First-principles data

Sc$_{6}$O$_{6}$SeS$_{2}$ [P$\bar{3}$1m, no. 162] was studied in GGA-PBEsol, where its calculated E$_{g}$ (direct) equals 1.681 eV.
CsCdH$_{3}$ [Pm$\bar{3}$m, no. 221] was studied in SevenNet-0 (machine-learned potential), where its atomic volume equals 16.3 Å³/atom.
Within r2SCAN+D4, C$_{14}$H$_{8}$S$_{6}$ [P2$_{1}$/c, no. 14] (at 2 GPa) is found to have an atomic volume of 11.5 Å³/atom. As measured, C14H8S6 (P21/c) at ambient pressure has a volume of 13.42 Å³/atom (298 K, diffraction).
Within PBEsol+D3(BJ), strontium indium oxide [I4/mmm, no. 139] is found to have a directional harmonic mean hole mass ⟨1/m$_{h}$*⟩⁻¹ of 1.553 m0, an arithmetic mean of the Voigt and Reuss shear moduli of 54.60 GPa, a modulus of elasticity (Hill average) of 144.0 GPa, a C$_{11}$ of 226.9 GPa and a C$_{12}$ of 55.43 GPa.
Within HSE, LiBa$_{2}$RuO$_{6}$ [I4/mmm, no. 139] (at the lattice parameters of LiSr$_{2}$RuO$_{6}$) is found to have a DOS within ~0.2 eV of E$_{F}$ of 0.413 states/eV per atom.
Pd$_{2}$Sn$_{3}$ [P$\bar{3}$m1, no. 164] (at the lattice parameters of Pd$_{2}$In$_{3}$) was studied in BEEF-vdW, where its DOS within ~0.2 eV of E$_{F}$ equals 0.467 states/eV per atom.
Within GGA-PBEsol, BaCu$_{2}$Ga$_{5}$ [Immm, no. 71] (remark: without LO-TO splitting) is found to have a highest optical phonon frequency at Γ of 267 cm^-1.
Within HSEsol, Mg$_{2}$HgSnSe$_{4}$ [Pmm2, no. 25] is found to have a calculated VBM–CBM gap of 0.00 eV.
Within evGW0@r2SCAN, KGeP [P6$_{3}$mc, no. 186] is found to have a calculated E$_{g}$ (direct) of 1.913 eV.
MoCr3 [Cmcm] was studied in r²SCAN (remark: doubtful: it includes the strain energy of another functional's geometry), where its ΔH$_{f}$ equals 0.29 eV atom⁻¹.
Within GFN1-xTB (tight binding), WNb$_{3}$Se$_{8}$ [P$\bar{6}$m2, no. 187] (remark: without LO-TO splitting) is found to have a highest optical phonon frequency at Γ of 296 cm^-1.
CuVO$_{3}$ [Im$\bar{3}$, no. 204] (+0.8% (111) biaxial strain) was studied in r²SCAN, where its DOS within ~0.4 eV of E$_{F}$ equals 0.508 states/eV per atom, its strain energy E$_{s}$ equals 1.246 meV per atom and its average of the two in-plane principal stresses (tension taken as positive) equals 2.946 GPa.
CaLaAuCd [F$\bar{4}$3m, no. 216] was studied in r²SCAN, where its C$_{44}$ equals 22.05 GPa, its ν$_{H}$ equals 0.336, its polycrystalline longitudinal elastic wave velocity v$_{l}$ equals 3.267 km s⁻¹, its shear sound speed (polycrystalline) equals 1.624 km s⁻¹ and its Debye temperature Θ$_{D}$ from the average sound velocity equals 181.2 K.
ordered SrPt$_{2}$Ga$_{1.5}$Al$_{0.5}$ [P$\bar{4}$m2, no. 115] was studied in r²SCAN, where its atomic volume equals 19.5 Å³/atom.
K$_{2}$HgSiSSe$_{3}$ [Cm, no. 8] was studied in r²SCAN, where its conduction-band effective mass equals 0.21 m0.
MoNiAg$_{2}$Al$_{6}$ [Amm2, no. 38] (at 9 GPa) was studied in HSE, where its DOS within ~0.2 eV of E$_{F}$ equals 0.190 states/eV per atom.
Within WC, Ag4SiCO6 [Pm] (remark: doubtful: it includes the strain energy of another functional's geometry) is found to have a ΔH$_{f}$ of -1.02 eV atom⁻¹.
ferrous selenate [Cmcm, no. 63] was studied in GGA-PBEsol (remark: not the ground state; doubtful), where its atomic volume equals 10.8 Å³/atom.
Within DD-r2SCANH, C$_{10}$Br$_{8}$N$_{2}$ [P2$_{1}$/c, no. 14] is found to have a calculated E$_{g}$ (direct) of 4.656 eV.
PtSi$_{2}$O$_{4}$ [P2$_{1}$/c, no. 14] was studied in rev-vdW-DF2, where its conduction-band effective mass equals 0.68 m0.
Within r²SCAN, SnGe$_{3}$Si$_{10}$ [R3m, no. 160] is found to have a ΔH$_{f}$ of 0.06 eV atom⁻¹.
Within HSE, Rb$_{2}$Ag$_{2}$HfO$_{4}$ [C222, no. 21] (remark: doubtful: it includes the strain energy of another functional's geometry) is found to have a ΔH$_{f}$ of -1.51 eV atom⁻¹.
Within LDA, Zr$_{4}$HfAlN$_{6}$ [C2/m, no. 12] is found to have a DOS within ~0.4 eV of E$_{F}$ of 0.278 states/eV per atom.
Within SevenNet-l3i5 (machine-learned potential), FeNi$_{2}$Ga [P4/mmm, no. 123] (at 7.5 GPa) is found to have an atomic volume of 11.4 Å³/atom.
Within PET-OMat-S (machine-learned potential), ScCu4As2 [P42/mnm] is found to have an atomic volume of 14.8 Å³/atom.
Within r²SCAN, Zn2Cd3SeTe4 [Cm] is found to have an atomic volume of 31.1 Å³/atom.
Within r²SCAN, gamma-trilithium phosphate (+2% (010) biaxial strain) (remark: without LO-TO splitting) is found to have a highest optical phonon frequency at Γ of 1141 cm^-1. When unstrained Li3PO4 (Pnma) is measured, the highest zone-centre phonon is 1153 cm⁻¹ (powder, infrared absorption).
C$_{7}$H$_{8}$N$_{4}$S [P2$_{1}$, no. 4] (at 1 GPa) was studied in HSE06+D3, where its longest N–X distance (X = first-shell neighbor) equals 1.444 Å and its change in cell volume equals -6.851 %.
Within r²SCAN, VTa$_{2}$TiN$_{4}$ [P3m1, no. 156] is found to have a ΔH$_{f}$ of -1.32 eV atom⁻¹.
Fe$_{3}$Co$_{2}$PdNi$_{6}$ [Pm, no. 6] was studied in EAM (force field), where its frequency of the lowest Γ-point optical mode (negative values denote imaginary frequencies) equals 65.78 cm^-1.
SnAs$_{4}$Se$_{7}$ [P$\bar{3}$m1, no. 164] was studied in SCAN+rVV10, where its calculated E$_{g}$ (direct) equals 0.457 eV.
Within optB88-vdW, Sc$_{2}$STe$_{2}$ [R$\bar{3}$m, no. 166] is found to have a DOS within ~0.2 eV of E$_{F}$ of 0.097 states/eV per atom.